Computed values

C4 Cl4 N8 O8 (P21/c); r2SCAN+rVV10; magnetization M 0.00 Bohr magnetons per atom
C1 Hf1 Nb1 (Pmn21); PBEsol; formation energy -0.59 eV/atom
Y2Sc2O (P4/mmm), (110) surface; r2SCAN; E_surf 1.17 J/m^2
Ca2Pt4Al3 (Cmce); r2SCAN; density 9.78 g/cm3; decomposition energy ΔEd (compound minus competing phases) 9 meV per atom; cohesive energy (E_coh) 5.29 eV/atom; total DOS at the Fermi energy 0.34 per eV per atom
Cd1 Pt2 (I41/amd); r2SCAN; modulus of rigidity (G) 57 GPa; Young's modulus of elasticity 155 GPa
Ba6 Hf5 S16 (I4/mmm); r2SCAN+rVV10; density 5.42 g/cm3; decomposition energy ΔEd (compound minus competing phases) 17 meV per atom; cohesive energy (E_coh) 5.73 eV/atom
chalcopyrite CuInS2; r2SCANh; theoretical minimum direct band gap 1.09 eV; density 4.75 g/cm3; decomposition energy ΔEd (compound minus competing phases) -68 meV per atom [measured: band gap 1.5 eV (optical absorption and thermoreflectance), density 4.75 g/cm³ (chalcopyrite)]
Mg1 S2 Zn1 (Pna21); derived from HSE06, and from the study of doping limits (r2SCAN, against HSE06's band edges); energy difference between the n-type and p-type doping limits 3.65 eV
O5 U1 W1 (P2221); HSE06; theoretical Eg 0.32 eV
Ba1 La2 S5 Zn1(102) (I4/mcm); r2SCAN+rVV10; E_surf 0.78 J/m^2
Pd3CuGa (Cmcm), (001) surface; r2SCAN; E_vac − EF 4.75 eV
In2 N1 Sr4(101) (I41/amd); RPBE (remark: on (101), next to N and Sr); dissociation barrier of adsorbed N2 (RPBE) 1.33 eV; DFT-RPBE N2 dissociation barrier starting from the gas-phase molecule 1.13 eV; RPBE energy of the N2 dissociation transition state relative to the gas-phase molecule and clean surface 1.134 eV
Sr2SnS4 (Ama2); r2SCAN; mean atomic volume 27.3 Å³/atom [measured: volume 26.61 Å³/atom (diffraction)]
Ac1 Cu1 Ga6 (P4/mmm); r2SCAN; formation energy -0.41 eV/atom
Dy1 O1 P1 Zn1(0001) (R-3m); r2SCAN (remark: on (0001), next to P and Zn); DFT-r2SCAN reaction barrier for H2 dissociation starting from the free molecule and clean surface 1.187 eV; r2SCAN dissociative adsorption energy of H2 (adjacent fragments) 0.96 eV; r²SCAN transition state energy for dissociative chemisorption of H2 1.19 eV
Ir3 La2 Pb5 (Ibam); r2SCAN (remark: the magnetic order is undecided); largest site-resolved magnetic moment 0.24 μ_B; saturation magnetisation μ_0M_s 0.00 T; absolute value of the spin polarization at EF 0.00 %; energy gain of the FM state over the most stable alternative spin configuration -2 meV per magnetic atom
Sn5 Te6 (R-3m); vdW-DF-cx; formation energy -0.25 eV/atom
C3 Ti4 (C2/m); r2SCAN+rVV10; magnetization M 0.00 Bohr magnetons per atom
Ag16Al16Te7Se24S (C2); HSEsol; theoretical Eg 2.13 eV
Bi1 S2 Sc1 (P21/m); r2SCANh; mean atomic volume 24.9 Å³/atom
Co16 Hg1 Ru47 (Cm); r2SCAN; theoretical Eg 0.00 eV
Ir7MoN16 (P1); r2SCAN; K0 351 GPa
α-Y2Si2O7, Zn_i center; r2SCAN, against HSE06's band edges; donor depth below Ec 1.89 eV; acceptor CTL w.r.t. VBM 5.24 eV; distance of the deepest charge transition level from the closer band edge 1.89 eV
Be4 K1 P3 (P4/mmm); DD-RSH-CAM; theoretical DD-RSH-CAM direct–fundamental gap difference Eg,dir − Eg 0.34 eV
Cu1 Ge1 P1 Se1 (R3m); RPBE (remark: −0.89 eV on another face); hydrogen adsorption energy calculated with the RPBE functional 0.13 eV
Cd1 Ge1 Mg28 O32 Zn2 (I4/mmm); r2SCANh; magnetization M 0.00 Bohr magnetons per atom
Hf1 N2 Zr1 (R-3m); revTPSS; magnetization M 0.00 Bohr magnetons per atom
calcite-type InBO3; G0W0 with spin-orbit coupling; theoretical Eg 5.66 eV [measured: band gap 5.4 eV (powder)]
B2 Fe1 Ir5 Mg2 (P4/mbm); r2SCAN; modulus of rigidity (G) 121 GPa; Young's modulus of elasticity 311 GPa
Rh1 Y3 (Pnma); r2SCAN; largest site-resolved magnetic moment 0.05 μ_B; saturation magnetisation μ_0M_s 0.06 T; absolute value of the spin polarization at EF 5 %; energy gain of the FM state over the most stable alternative spin configuration 8 meV per magnetic atom
O1 Sn1(001) (Cmce); band alignment (HSE06, as a correction to r2SCAN+rVV10); height of the HSE06 conduction band edge above the water reduction level at pH 7 0.66 eV; HSE06 driving force for water oxidation at pH 7 -0.02 eV; limiting overpotential available for splitting neutral water on the most stable crystal face at the HSE06 level -0.02 eV
W4Mo5 (I4/mmm); r2SCAN; K0 295 GPa